DFT results

Compound, Symmetry, Case, Method, Remark, Result, observed
orthorhombic PtSn4, #68, -2% (001) biaxial strain, revPBE, -, average volume per atom 25.0 Å3/atom, unstrained PtSn4 (Ccce): volume 23.39 Å³/atom (diffraction)
ScMn5Sn2C2, I4/mmm, -, r2SCAN, -, net magnetic moment μ 1.78 μ_B/atom, -
tetragonal BaSrHf2O6, #123, +3% (001) biaxial strain, r2SCAN, -, lattice constant a 4.258 Å; c lattice constant 8.161 Å; density 7.607 g/cm^3; mean nearest-neighbor separation 2.253 Å; minimum distance from O to its nearest neighbors 2.017 Å; longest O–X distance (X = first-shell neighbor) 2.129 Å, -
body-centered tetragonal tin, #139, -, WC, -, average volume per atom 26.3 Å3/atom, volume 29.51 Å³/atom (diffraction)
Cr3Co4CuO12, Im-3, -, PBE+U, -, net magnetic moment μ 0.35 μ_B/atom, -
monoclinic GeWO5, #6, external pressure of 12 GPa, PBE, -, density 6.617 g/cm^3; mean nearest-neighbor separation 1.845 Å; mean Ge-site bond distance (CN = 5) 1.870 Å, -
triclinic CaCuV4O12, #2, -, PET-OMat-S (machine-learned potential), -, lowest q = 0 optical phonon frequency ν_opt (minus sign if imaginary) 39.18 cm⁻¹, -
CdZnGa4O8, F-43m, at 10 GPa, r2SCAN, -, calculated VBM–CBM gap 2.90 eV, -
hexagonal LaNi3Pb2, #191, -, PBE, -, average volume per atom 20.3 Å3/atom, -
orthorhombic Cu5NiSn2, #38, -, PET-OMat-S (machine-learned potential), -, average volume per atom 14.1 Å3/atom, -
Ru2RhCo, Pmm2, -, PET-OMat-S (machine-learned potential), -, formation enthalpy 0.08 eV/atom, -
hexagonal GdHgPb, #194, -, r2SCAN, doubtful: it includes the strain energy of another functional's geometry, formation enthalpy -0.37 eV/atom, -
rhombohedral MnBi2Se2Te2, #160, -2% (0001) biaxial strain, rev-vdW-DF2, -, lattice constant a 4.111 Å; c lattice constant 40.41 Å; density 7.462 g/cm^3; mean nearest-neighbor separation 2.867 Å; minimum distance from Te to its nearest neighbors 2.892 Å; longest Te–X distance (X = first-shell neighbor) 3.238 Å, -
rhombohedral Sn4S7Te, #160, -, PBEsol, doubtful: the gap is so narrow that the bands may be inverted, harmonic average of the effective mass of holes over crystal directions 0.822 m₀, -
rhombohedral YInN2, #166, -, PET-OMat-S (machine-learned potential), -, formation enthalpy -0.78 eV/atom, -
orthorhombic GaAlB2N4, #25, -, LDA, -, electron effective mass m* 0.57 m₀, -
tetragonal yttrium tantalate, #115, -, PBE, -, density 7.952 g/cm^3; mean nearest-neighbor separation 2.105 Å; lattice constant a 3.589 Å; c lattice constant 5.412 Å; mean Y-site bond distance (CN = 4) 2.181 Å, YTaO4 (phase not stated): density 7.5 g/cm³ (Nb-activated phosphor)
orthorhombic IrGe, #62, +0.5% (001) biaxial strain, r2SCAN, -, lattice constant a 5.598 Å; b 3.613 Å; c lattice constant 6.234 Å; density 13.95 g/cm^3; mean nearest-neighbor separation 2.484 Å; minimum distance from Ir to its nearest neighbors 2.484 Å, "IrGe (Pnma): a = 5.6, b = 3.494, c = 6.287 Å (295 K, powder X-ray diffraction, on the paper's own axes)"
CdIn2Se4, I-42m, -2.4% biaxial strain in the (001) plane, PBEsol, -, ΔE vs. the undeformed cell 6.008 meV atom⁻¹; mean in-plane stress (negative in compression) -1.443 GPa, -
orthorhombic WMoO6, #74, +3% (001) biaxial strain, PBEsol, doubtful: the gap is so narrow that the bands may be crossed or inverted, calculated direct band gap 0.121 eV, -
Co3O4, Fd-3m, -, r2SCAN, -, largest atomic spin magnetic moment 2.817 Bohr magnetons, "ordered moment 3.4 μB (spinel, for Co, neutron diffraction)"
rhombohedral LiTaN2, #166, -, PBEsol, -, calculated VBM–CBM gap 1.30 eV, -
SrCaZrTiO6, F-43m, -, PBE, -, lattice constant a 8.066 Å; density 4.591 g/cm^3; mean nearest-neighbor separation 2.149 Å, -
monoclinic AlB3N4, #6, "ε_[100] = +2%, uniaxial", LDA, -, calculated direct band gap 3.524 eV, -